Computed values

HSE06+D3(BJ)-ATM run on WTe2 (tungsten(IV) telluride), two-dimensional structure finished: valence band maximum below the vacuum level = 5.0 eV
LDA run on Bi3SbSe6, neutral bismuth-site vacancy (site 2 of 3) in a sheet, 20 atoms/cell finished: geometric thickness (center to center of the outermost atoms) = 6.916 Å, average displacement of first-nearest-neighbor atoms away from the defect site = -0.052 Å, largest displacement magnitude among host-lattice atoms = 0.288 Å
PBE run on Pb8Se5S3, two-dimensional structure finished: mean nearest-neighbour (NN) spacing = 2.738 Å, geometric thickness (center to center of the outermost atoms) = 1.602 Å, cell parameter a = 13.92 Å, b-axis lattice constant = 16.09 Å, average distance from Se to its 3 nearest neighbors = 2.812 Å, average distance from S to its 3 nearest neighbors = 2.699 Å
vdW-DF-C09 run on TiNbO4(010) slab in Cmmm, No. 65, thickness t = 3.4 Å finished: work function φ = 5.2 eV
r²SCAN run on GeSi5 in I-4m2, No. 119, neutral interstitial germanium, in the germanium-rich limit, using a cell of 30 atoms (remark: doubtful: it includes the strain energy of another functional's geometry) finished: E_f = 4.4 eV
PBEsol run on NiSi2 (nickel disilicide), (111)-oriented film, thickness t ≈ 9 Å finished: work function φ = 4.5 eV
LDA run on Au3Zn in P-6m2, No. 187 finished: average volume per atom = 16 Å^3/atom [measured: Au3Zn (Cmce): volume = 16.26 Å³/atom (diffraction)]
PBE run on Ge2SSe in Pmc21, No. 26, two-dimensional structure, 1-layer slab finished: theoretical bandgap = 1.3 eV [measured: bulk Ge2SSe (alloy, Pnma): band gap = 1.38 eV (polarised absorption and photoreflectance)]
r²SCAN+rVV10 run on GeSb2Se4 in R3m, No. 160, two-dimensional structure, 1-layer slab (remark: doubtful) finished: conduction band minimum below the vacuum level = 4.7 eV
PBE+rVV10L run on In2SbI, two-dimensional structure finished: theoretical largest spacing between adjacent energy levels near the Fermi level = 0.822 eV, theoretical energy gap between occupied and unoccupied states = 0.822 eV
PBE run on potarite (PdHg) in P4/mmm, neutral Pd-on-Hg antisite, 32-atom cell finished: N(E) within ~0.4 eV of E_F = 0.308 states/eV per atom
SevenNet-0 (machine-learned potential) run on melonite (nickel ditelluride) finished: enthalpy of formation = -0.3 eV atom⁻¹ [measured: formation enthalpy = -21 kcal/mol (298 K)]
PBEsol run on hexagonal cadmium(II) telluride, manganese at the cadmium position, doped with 5.56% manganese and biaxially strained by +1.6% in the (0001) plane finished: total spin magnetic moment of the cell = 5.002 μ_B, largest single-site spin moment (m_max) = 4.176 μ_B
PBE+D3(BJ) run on alpha-tin(II) oxide, two-dimensional structure, 3 ML finished: valence band maximum below the vacuum level = 4.3 eV [measured: SnO (P4/nmm): ionisation energy = 4.65 eV (film, p-type, measured in air, photoelectron spectroscopy in air)]
r²SCAN run on WCrSi4(100) slab in C2/m, No. 12, thickness t = 15.3 Å (remark: doubtful) finished: specific surface energy = 2.5 J m⁻²
LDA run on Cd3HgS2Se2 in Pmm2, No. 25, arsenic at the selenium position (next to 2 Cd and 2 Hg), 1 in every 8 substituted (remark: doubtful: it includes the strain energy of another functional's geometry) finished: substitution energy = 1.5 eV